First-principles data

We ran r2SCAN on Y6Mg2AlIn3 [I4mm] and found that its lowest optical-branch frequency at the BZ center (negative for an imaginary mode) is 63.60 cm⁻¹.

We ran r2SCAN on RbYS2 [P-3m1] and found that its mean atomic volume is 27.7 Å³/atom. In experiments on RbYS2 (R-3m), the volume is 26.95 Å³/atom (302 K, diffraction).

When h-boron nitride [P63/mmc] (at 6 GPa) is calculated with mBEEF, the calculated minimum direct energy gap is 5.165 eV. Measurements on BN (hexagonal layered, P63/mmc) find a smallest direct gap of 6.36 eV (film, 300 K, photocurrent excitation spectroscopy).

When Co3RuPd4Si4 [I-42m] is calculated with r2SCAN+rVV10, the heat of formation is -0.44 eV per atom.

We ran LDA on TiAl3N4 [Pm-3m] and found that its electronic DOS in a window of about ±0.4 eV centered on the Fermi energy is 0.162 states/eV per atom and its energy of mixing ΔE_mix (reference states: AlN and TiN, both in space group Fm-3m) is 150.8 meV/atom.

We ran PBEsol on AgInSiS4 [I-4] and found that its hole effective mass (harmonic mean over directions) is 1.145 mₑ, its Voigt–Reuss–Hill shear modulus is 20.87 GPa, its polycrystalline Young's modulus (Hill) is 52.58 GPa, its stiffness matrix element C11 is 55.13 GPa and its stiffness matrix element C12 is 27.52 GPa.

When CsRbPb2STe2 [Cm] (+1.8% shear strain between [001] and [010]) is calculated with r2SCAN (remark: without LO-TO splitting), the maximum zone-center phonon frequency (no LO-TO splitting) is 228 cm⁻¹.

We ran HISS on AuZn2AlTe4 [I-42m] and found that its calculated minimum direct energy gap is 2.095 eV, its hole effective mass (harmonic mean over directions) is 0.321 mₑ, its Voigt–Reuss–Hill shear modulus is 25.26 GPa, its polycrystalline Young's modulus (Hill) is 65.70 GPa, its stiffness matrix element C11 is 76.79 GPa and its stiffness matrix element C12 is 43.48 GPa.

When SrGa2S2Se2 [Cccm] is calculated with HSE06, the heat of formation is -1.26 eV per atom.

We ran PET-OMat-S (machine-learned potential) on Ge2Si [I41/amd] and found that its mean atomic volume is 22.5 Å³/atom.

When BaMgAg2Ga [Imm2] is calculated with PET-MAD-S 1.6 (machine-learned potential) (remark: doubtful: it relaxed to a cell whose proportions differ from the given one's by over 8%), the lowest optical-branch frequency at the BZ center (negative for an imaginary mode) is 65.37 cm⁻¹.

We ran HSE06 on ordered Cd0.25Hg0.25Zn0.5S [R3m] and found that its calculated E_g is 1.65 eV.